First-principles data

PBE predicts that GaAlP2 (P-4m2) (on the lattice of InAlP2) has a hole mass (harmonic mean over directions) of 0.213 m_e.

PBEsol predicts that InBN2 (Pmn21) has a volume of 9.8 Å³/atom.

PBE gives face-centered cubic platinum an elastic constant C44 of 75.10 GPa, a Poisson's ratio (Hill average) of 0.386, a longitudinal speed of sound in a polycrystal of 4.028 km/s, a transverse speed of sound in a polycrystal of 1.737 km/s and an elastic Debye temperature of 233.7 K. In the lab, it shows a C44 of 76 GPa (fcc), a Poisson's ratio of 0.39 (fcc, 293 K), a longitudinal speed of sound of 4.08 km/s (ultrasonic), a transverse speed of sound of 1730 m/s (293 K) and a Debye temperature of 240 K (compiled low-temperature limit).

SevenNet-l3i5 (machine-learned potential) predicts that Pb2ZrSnO6 (I4mm) has a lowest optical phonon at the zone centre (negative if imaginary) of -86.09 cm⁻¹.

PBE0@PBE predicts that hafnium nitride bromide (HfNBr) (Pmmn) has a theoretical band gap of 3.98 eV.

r²SCAN+rVV10 predicts that Cd4HgS5 (Imm2) has a volume of 25.1 Å³/atom.

PBE predicts that marcasite-type ruthenium diarsenide (Pnnm) has a mean electron effective mass of 0.73 m_e.

PBE+D3 gives cinnabar-type mercuric selenide (biaxially strained by +0.5% in the (0001) plane) a theoretical band gap of 0.59 eV. In experiments on unstrained HgSe (F-43m), the band gap is 0.0 eV (zero-gap material).

PBEsol gives nickel titanium (TiNi) (P4/mmm) a volume of 13.1 Å³/atom. When TiNi (P21/m) is measured, the volume is 13.68 Å³/atom (diffraction).

MACE-MPA-0 (machine-learned potential) predicts that Hf2ZrGeS8 (R3m) has a formation energy of -0.97 eV/atom.

PBEsol gives Co2Ni2Cu (R-3m) (biaxially strained by +3% in the (0001) plane) a net magnetic moment of 0.90 μB/atom.

HSE06 predicts that a sheet of VSSe (remark: doubtful: this k-mesh is coarse for a metal) has a work function of 5.40 eV.